Computed values

compound; space group; method; remark; formation energy [eV per atom]; experiment
Ga1 In1 P2; P3m1, no. 156; PBE; doubtful: it includes the strain energy of another functional's geometry; -0.3; -
Mo1 O4 W1; P-6m2, no. 187; rev-vdW-DF2; -; -2.1; -
β-Mg3As2; -; PET-OMat-S+D3(BJ) (machine-learned potential); -; -0.6; Mg3As2 (phase not stated): formation enthalpy -88.8 kcal/mol (298 K)
Y2HgP2Br2; R3m; TPSS; doubtful: it includes the strain energy of another functional's geometry; -1.1; -
L11 PtCo; R-3m; PBE; not the ground state; 0.0; PtCo (P4/mmm): formation enthalpy -25 kJ/mol (thermochemical compilation)
As1 Bi1 Ga3 P1; Imm2, no. 44; MACE-MPA-0 (machine-learned potential); -; -0.2; -
Ca1 Li1 Sn2; F-43m, no. 216; LDA; doubtful: it includes the strain energy of another functional's geometry; -0.3; -
MnPdGa; P-62m; PBE; -; -0.3; -
Mg2NiCd2Zn; F222; r2SCAN; -; -0.1; -
C2 Nb1 Ta1; Fd-3m, no. 227; r2SCAN; -; -0.7; -
N6 Nb5; P6_3/mcm, no. 193; SevenNet-l3i5 (machine-learned potential); -; -1.0; -
Co1 Ni8 Ru3; Pmmm, no. 47; PET-OMat-S (machine-learned potential); -; 0.2; -
B1 Ga5 P6; Cm, no. 8; PET-MAD-S 1.6 (machine-learned potential); -; -0.4; -
Ag1 Co1; P-3m1, no. 164; MACE-MPA-0 (machine-learned potential); -; 0.3; -
Mo1 Se4 Sn1; P3m1, no. 156; PBEsol; doubtful: it includes the strain energy of another functional's geometry; -0.3; -
Mg1 Se4 Y2; P-6m2, no. 187; PET-OMat-S (machine-learned potential); -; -1.5; -
Al3 Ga1 Mg2 O8; C2/m, no. 12; LDA; doubtful: it includes the strain energy of another functional's geometry; -3.0; -
Ni1 Si2 Ti1; P4/mmm, no. 123; PBEsol; -; -0.6; -
Ca1 Ga1 Ge1 H1; P3m1, no. 156; PET-OMat-S (machine-learned potential); -; -0.4; -
Ni1 Pd1 Sn2; Pmn2_1, no. 31; PBE; doubtful: it includes the strain energy of another functional's geometry; -0.3; -
Co3 Pt1 Si8; Pmmm, no. 47; r2SCAN; doubtful: it includes the strain energy of another functional's geometry; -0.4; -
Fe3PO4F3; R3; PBE+U; -; -2.3; -
LaIn6; P4/nbm; PBE; doubtful: it includes the strain energy of another functional's geometry; -0.2; -
Cd1 Sb2 Si1; P4/mmm, no. 123; r2SCAN; doubtful: it includes the strain energy of another functional's geometry; 0.5; -